Computed values

Hf3N2O3 (No. 63) (under uniaxial strain of -0.75% in the [100] direction) was studied in r2SCAN, where its calculated minimum direct band gap equals 3.897 eV.
Within SCAN, ordered Ge0.5Sn2.5N4 (No. 216) (under uniaxial strain of -3% in the [001] direction) is found to have an electron band mass of 0.13 mₑ.
Within PET-OMat-S (machine-learned potential), wurtzite cadmium monoxide (under biaxial strain of +3% in the (11-20) plane, other dimensions fixed) is found to have a strain energy of 17.32 meV atom⁻¹ and a half-trace of the in-plane stress tensor (compression negative) of 5.144 GPa.
LiCuH2 (P4/mmm) was studied in MACE-MPA-0 (machine-learned potential), where its formation energy equals -0.17 eV/atom.
B2 AlRu (Pm-3m) was studied in WC, where its mean atomic volume equals 13.3 Å³/atom. Experiment gives AlRu (Pm-3m) a volume of 13.39 Å³/atom (diffraction).
bismuth(III) oxyiodide (No. 62) was studied in PBEsol+D3, where its electron band mass equals 0.44 mₑ.
rock-salt SiC (Fm-3m) was studied in LDA, where its DOS near E_F (about ±0.2 eV) equals 0.177 states/eV per atom and its mean carrier speed at the Fermi energy equals 5.416 10⁵ m/s.
Within r²SCAN+D3(BJ), SnPtSe4 (P-3m1) is found to have a calculated band gap E_g of 0.17 eV.
Within LDA, Ti6CN5 (No. 10) ([010]–[100] shear strain: +3.38%) is found to have a DOS near E_F (about ±0.4 eV) of 0.375 states/eV per atom.
Within PBE+D3(BJ), ordered Hf0.75Zr0.25Se2 (No. 10) is found to have a d_min(Se–first shell) of 2.669 angstrom and a longest Se bond length in the first coordination shell of 2.684 angstrom.
Within GW (G0W0 from LDA), cubic barium metatitanate (No. 221) ((001)-plane biaxial strain: -1.5%) is found to have a calculated band gap E_g of 3.13 eV. Experiment gives unstrained BaTiO3 (Pm-3m) a band gap of 3.41 eV (thermal gap from high-temperature equilibrium conductivity (above 600 C), conductivity minimum vs PO2).
Within SevenNet-0 (machine-learned potential), Cu2InAlO4 (C2/m) (+1% biaxial strain in the (001) plane, other dimensions held) is found to have a lowest ω_opt(Γ) (< 0 if imaginary) of 100.0 cm^-1.
Within PBE, Ga2AlPAs2 (Pm) (+1% biaxial strain in the (001) plane) is found to have a hole effective mass (harmonic mean over directions) of 0.166 mₑ.
In2Al2GaAs5 (C2) was studied in HSE06@PBE, where its calculated band gap E_g equals 1.44 eV.
Within PBE0@PBE, cesium hexachlororhenate(IV) (No. 225) is found to have a calculated band gap E_g of 3.50 eV.
Within PBEsol, Ru4Ge3Pb (No. 146) is found to have a mean atomic volume of 15.2 Å³/atom.
ScInN2 (P-3m1) was studied in PET-OMAD-S (machine-learned potential), where its lowest ω_opt(Γ) (< 0 if imaginary) equals 77.45 cm^-1.
InBN2 (R3m) was studied in r2SCAN, where its calculated band gap E_g equals 1.14 eV.
Within LDA, GaAlNP (No. 25) (uniaxial [100] strain of +1%, laterally clamped) is found to have a N(E_F) of 0.024 states/eV per atom.
TaNb2VO10 (No. 6) (P = 12 GPa) was studied in PBE+U, where its mean atomic volume equals 12.9 Å³/atom.
Within PET-OMat-S (machine-learned potential), corundum-type V2O3 (R-3c) (-2% uniaxial strain along [1-100]) is found to have a strain energy of 2.341 meV atom⁻¹ and a σ_uniaxial (tensile > 0) of -3.556 GPa.
Within PBE, GdCo2Si2 (No. 139) (under uniaxial strain of -1.2% in the [001] direction) is found to have a DOS near E_F (about ±0.2 eV) of 0.657 states/eV per atom, a degree of spin polarisation around E_F of 12.38 %, a highest spin magnetic moment among all atomic sites of 6.795 μ_B, a strain energy of 1.202 meV atom⁻¹ and a σ_uniaxial (tensile > 0) of -2.018 GPa.
Within PET-MAD-S 1.6 (machine-learned potential), CaCu2Si2 (No. 139) (P = 6 GPa) is found to have a mean atomic volume of 15.1 Å³/atom. In the lab, CaCu2Si2 (I4/mmm) at ambient pressure shows a volume of 16.32 Å³/atom (diffraction).
Within SevenNet-l3i5 (machine-learned potential), Li2BiAsF12 (No. 2) (under uniaxial strain of +0.5% in the [001] direction) is found to have a mean atomic volume of 13.9 Å³/atom.
GaAl2BN4 (No. 156) was studied in PET-OMAD-S (machine-learned potential), where its formation energy equals -0.99 eV/atom.
Within PBE, Al4P3As (Amm2) (+2% biaxial strain in the (001) plane) is found to have a mean atomic volume of 21.9 Å³/atom.
Within revPBE, PtPd (Pm-3m) (on the lattice of CoPd) is found to have a calculated band gap E_g of 0.00 eV.
Within LDA, fcc Ca (Fm-3m) (remark: doubtful) is found to have a mean carrier speed at the Fermi energy of 2.894 10⁵ m/s.
YSc2GaN4 (No. 160) was studied in PBE, where its formation energy equals -1.33 eV/atom.
Within MACE-MPA-0 (machine-learned potential), ordered NiGe0.5Si0.5 (No. 11) is found to have a lowest ω_opt(Γ) (< 0 if imaginary) of 121.8 cm^-1.
GeSi5 (No. 156) ((0001)-plane biaxial strain: +2%) was studied in HSE06@PBE, where its calculated band gap E_g equals 0.90 eV.
Fe2NiB (No. 82) ((001)-plane biaxial strain: +1%) was studied in PBEsol, where its strain component in the direction normal to (001) equals -0.664 %.